Calculated properties

In (Fm-3m) was studied in MACE-MPA-0 (machine-learned potential), where its polycrystalline longitudinal elastic wave velocity v_l equals 2.186 km/s, its S-wave velocity of the polycrystalline material equals 0.683 km/s and its elastic Debye temperature θ_D equals 77.05 K. As measured, In (I4/mmm) has a longitudinal speed of sound of 2.46 km/s (298 K), a transverse speed of sound of 0.91 km/s and a Debye temperature of 108 K (compiled low-temperature limit).